Computed values

crystal	space group	system	functional	remark	result	experiment
fcc Ca	Fm-3m	at 1.5 GPa	DFT-LDA	-	volume per atom 35.5 Å³ per atom	Ca (Fm-3m) at ambient pressure: volume = 43.34 Å³/atom (diffraction)
zinc-blende indium phosphide	-	+2% biaxial strain in the (111) plane, other dimensions held	DFT (PBEsol)	doubtful: the gap is so narrow that the bands may be inverted	electron effective mass 0.03 mₑ	unstrained InP (F-43m): electron mass = 0.077 m_e (at Γ)
hexagonal cadmium selenide	-	-1% biaxial strain in the (0001) plane	PET-OMat-S (machine-learned potential)	-	strain energy 1.514 meV/atom; average in-plane stress (σxx + σyy)/2 (tensile > 0) -0.813 GPa	-
rock-salt YS	Fm-3m	-1.6% biaxial strain in the (001) plane	r2SCAN meta-GGA	-	electron-phonon resistivity at 300 K 21.5 μΩ-cm	-
Ti4Al2CN	#164	-	DFT (PBE)	-	volume per atom 13.6 Å³ per atom	-
AlB2-type scandium diboride	-	-	r2SCAN meta-GGA	-	volume per atom 10.1 Å³ per atom	volume = 10.08 Å³/atom (diffraction)
bcc lithium	-	-	r2SCAN meta-GGA	-	EPC constant λ 0.432; electron mean free path at 300 K 12.95 nm	Li (phase not stated): electron–phonon coupling constant = 0.4 (recommended thermodynamic lambda)
kotulskite (PdTe)	P63/mmc	at 3 GPa	r2SCAN meta-GGA	-	volume per atom 21.1 Å³ per atom	PdTe (P63/mmc) at ambient pressure: volume = 21.17 Å³/atom (diffraction)
ScInN2	P-4m2	+1.2% uniaxial strain along [001]	r2SCAN meta-GGA	-	calculated lowest direct band-gap energy E_dir 2.312 eV	-
pyrite-type magnesium ditelluride	#205	-	DFT (PBEsol)	-	lattice parameter a 7.000 Å; calculated density 5.414 g cm⁻³; average nearest-neighbor distance ⟨dNN⟩ 2.822 Å	a = 7.025 Å (diffraction)
barium monogermanide (BaGe)	#63	on the lattice of BaSi	r2SCAN meta-GGA	doubtful	average vF 3.052 10⁵ m/s	-
AlCu2	#71	on the lattice of NiCu2	DFT-LDA	-	density of states within about 0.2 eV of the Fermi energy 0.228 states/eV per atom; average vF 11.62 10⁵ m/s	-
HfVCSi	#123	-	DFT (PBEsol)	-	bulk modulus K 163 GPa	-
B2 MgAg	#221	at 10 GPa	DFT (PBEsol)	without LO-TO splitting	ω_max(Γ) 254 1/cm	-
Ti2Mo	#164	-	PET-MAD-S 1.6 (machine-learned potential)	-	enthalpy of formation -0.08 eV/atom	-
face-centered cubic rhodium	-	at 10 GPa	PET-OMAD-S (machine-learned potential)	-	G_VRH 203.9 GPa; Hill Young's modulus EH 513.9 GPa; C11 573.0 GPa; C12 248.5 GPa; C44 237.7 GPa; νH 0.260	Rh (Fm-3m) at ambient pressure: C12 = 193.5 GPa (single crystal, 300 K), C44 = 184 GPa (single crystal), Poisson's ratio = 0.26 (polycrystal, 295 K); Rh (fcc, Fm-3m) at ambient pressure: shear modulus = 147 GPa (298 K, annealed), Young's modulus = 378 GPa (293 K, dynamic), C11 = 413 GPa (300 K)